DFT results

compound	symmetry	system	method	remark	result	experimental value
Ca4N2ClI	R-3m	-	WC	doubtful: it includes the strain energy of another functional's geometry	ΔE_f -1.52 eV/atom	-
CsYW2O8	P-3m1	-	PBE0	-	calculated lowest direct band-gap energy E_dir 7.045 eV	-
Nb2Pd	Fmmm	+0.5% biaxial strain in the (100) plane	OFR2	-	atomic volume 16.5 A^3/atom	-
Pd2PtCu	P4/mmm	-	GGA-PBEsol	-	second-order elastic constant C13 190.9 GPa; second-order elastic constant C33 240.6 GPa; second-order elastic constant C44 95.12 GPa; Poisson's ratio (Hill) 0.366; polycrystalline P-wave velocity 4.604 km s⁻¹; transverse elastic wave velocity in the polycrystal 2.118 km s⁻¹	-
In2GaAlP4	P3m1	at 8 GPa	PBEsol+SOC	without LO-TO splitting	top zone-centre optical mode 480 cm^-1	-
CoCuPd8	Cmmm	at 9 GPa	DFT-LDA	-	electronic density of states near the Fermi level (within about 0.2 eV) 1.639 states/eV per atom; near-E_F spin polarization -31.83 %; maximum local spin moment 1.971 Bohr magnetons	-
Al3N2P	I-4m2	on the lattice of Ga3N2P	vdW-DF-cx	-	electronic density of states near the Fermi level (within about 0.2 eV) 0.045 states/eV per atom	-
Mn3CoNi2	Pmmm	-	GGA-PBEsol	not the ground state	polycrystalline P-wave velocity 6.809 km s⁻¹; transverse elastic wave velocity in the polycrystal 3.937 km s⁻¹; Debye temperature (elastic) 596.5 K	-
Nb3Ga	Pmmn	-	PET-OMAD-S (machine-learned potential)	-	ΔE_f -0.09 eV/atom	-
In4AlP5	R3m	-	LAK	doubtful: it includes the strain energy of another functional's geometry	ΔE_f -0.50 eV/atom	-
Ga4AsSb3	P3m1	-	GGA-PBEsol	-	frequency of the lowest Γ-point optical mode (negative values denote imaginary frequencies) 36.12 cm^-1	-
B20 nickel monosilicide	-	-	GGA-PBEsol	-	bulk modulus B 200 GPa	bulk modulus 161 GPa (powder, diamond anvil cell XRD at room temperature)
BaIn2TeSe3	C2	-1% equibiaxial strain in (100)	PET-OMat-S+D3(BJ) (machine-learned potential)	-	atomic volume 31.9 A^3/atom	-
ZrTi2CuGa2	I4/mmm	-	r²SCAN	-	frequency of the lowest Γ-point optical mode (negative values denote imaginary frequencies) 86.73 cm^-1	-
Cs2PuBr5Cl	Cm	-	PET-OMat-S (machine-learned potential)	-	bulk modulus B 7 GPa	-
RuAl2	I4/mmm	+1.5% [001] uniaxial strain	GGA-PBEsol	without LO-TO splitting	top zone-centre optical mode 441 cm^-1	-
La2GeMoO8	I-4	+1.6% biaxial strain in the (001) plane	SevenNet-0 (machine-learned potential)	-	atomic volume 14.2 A^3/atom	-
AgTlS	P4/nmm	-	rev-vdW-DF2	-	harmonic average of the effective mass of holes over crystal directions 0.694 m₀; Voigt–Reuss–Hill shear modulus 5.69 GPa; isotropic Young's modulus in the Voigt–Reuss–Hill (VRH) scheme 16.21 GPa; second-order elastic constant C11 54.77 GPa; second-order elastic constant C12 26.10 GPa	-
Sr2AuP	R-3m	-	r²SCAN	-	atomic volume 31.5 A^3/atom	-
TiPtRhZn	I-4m2	-	HSE	doubtful: it includes the strain energy of another functional's geometry	ΔE_f -0.99 eV/atom	-
α-trisilicon tetranitride	-	+1.5% equibiaxial strain in (11-20)	HSE	-	calculated band gap E_g 6.17 eV	unstrained Si3N4 (P31c): optical gap 5.6 eV (powder, diffuse reflectance edge)
W2OF8	C2/m	+3.6% (001) biaxial strain, out-of-plane dimension fixed	rVV10	-	frequency of the lowest Γ-point optical mode (negative values denote imaginary frequencies) 23.31 cm^-1	-
SrSn2Te3	P-3m1	-	rev-vdW-DF2	-	effective mass of electrons 0.14 m₀	-
CaPbTe2	P4/mmm	-	DFT-LDA	-	effective mass of electrons 0.12 m₀	-
SbSeCl	P21/m	on the lattice of AsSeCl	DD-r2SCANH	-	calculated band gap E_g 1.38 eV	-
TaNbCrRu	P4mm	-	GGA-PBEsol	-	frequency of the lowest Γ-point optical mode (negative values denote imaginary frequencies) 112.4 cm^-1	-
TiTaCu2	P2/m	-	GGA-PBEsol	-	frequency of the lowest Γ-point optical mode (negative values denote imaginary frequencies) 60.32 cm^-1	-
ScCoC2	Amm2	on the lattice of YCoC2	optB88-vdW	-	electronic density of states near the Fermi level (within about 0.2 eV) 0.460 states/eV per atom; average band velocity magnitude at E_F 2.430 10⁵ m/s	-
La6BiAsO12	R-3	-	r2SCAN+D3(BJ)-ATM	-	ΔE_f -3.04 eV/atom	-
AuAlS2	I-42d	-	rSCAN	-	harmonic average of the effective mass of holes over crystal directions 0.774 m₀	-
SrWS4	I41/a	-	DFT-LDA	-	ΔE_f -1.05 eV/atom	-
SnSi3	Pmmn	-	r²SCAN	-	calculated band gap E_g 0.48 eV	-